| crystal | symmetry | system | theory | remark | result | expt. |
|---|---|---|---|---|---|---|
| anti-CdI2-type dititanium oxide(10-10) surface | - | slab thickness = 7.7 Å | PBEsol | - | density of states within about 0.2 eV of the Fermi level 1.409 states/eV per atom | - |
| FeB2 | Pnma | (100) surface, 11.9 Å film | r2SCAN | - | mean distance to the nearest neighbour 1.804 Å; distance between the film's outermost nuclei 10.75 Å; shortest distance between two atoms 1.651 Å | - |
| CdSnSb2(11-20) surface | R3m | slab thickness = 4.6 Å | PBEsol | - | mean distance to the nearest neighbour 2.748 Å; distance between the film's outermost nuclei 3.327 Å; shortest distance between two atoms 2.741 Å | - |
| PdNiGe | P4/nmm | neutral Pd-on-Ge antisite (Pd_Ge), periodic cell with 24 atoms | PBEsol | - | mean outward shift of the defect site's first shell of neighbours 0.090 Å; largest shift of a host atom 0.265 Å | - |
| TiNbO4 | I-4m2 | - | LDA | - | magnetic moment 0.1 μB per atom | - |
| Zr2Rh | I4/mcm | Au substituting for Rh, 1 in 8 | LDA | doubtful: it includes the strain energy of another functional's geometry | substitution energy 0.3 eV | - |
| FeB-type TiSi | Pnma | - | r2SCAN | - | formation energy -0.8 eV per atom | formation enthalpy -145 kJ/mol, or -0.752 eV/atom (direct reaction calorimetry) |
| Ba2SrZr2SnO9 | Cmmm | - | PBE | - | bulk modulus 147 GPa | - |
| beta-brass (CuZn) | Pm-3m | (110) surface, 12.4 Å film | PET-OMat-S (machine-learned potential) | - | surface energy 1.1 J/m² | - |
| TiVSi4 | Amm2 | - | PBE | doubtful: it includes the strain energy of another functional's geometry | formation energy -0.4 eV per atom | - |
| CuPt-ordered GaP0.5As0.5 | - | substitutional Sb on the As site (Sb_As), 1/7 substitution | PBE+D4 | doubtful: it includes the strain energy of another functional's geometry | substitution energy 0.7 eV | - |
| body-centered cubic lithium | - | Y substitutional (Y_Li), 1/54 substitution | PW91 | - | substitution energy 0.7 eV | - |
| TaW2(001) surface | Fmmm | slab thickness = 6.7 Å | PBEsol | - | work function 5.0 eV | - |
| ordered Al0.75In0.25Sb | P-43m | neutral H interstitial (H_i), 32-atom simulation cell, with respect to the elemental phases | revPBE+D3 | doubtful: it includes the strain energy of another functional's geometry | formation energy 1.3 eV | - |
| AgAl(11-20) surface | R-3m | slab thickness = 8.9 Å | PBEsol | doubtful: it includes the strain energy of another functional's geometry | surface energy 1.1 J/m² | - |
| CdP2SnS6 | R-3 | isolated sheet, 2L | r2SCAN | doubtful: it includes the strain energy of another functional's geometry | cleavage energy 0.0 J/m² | - |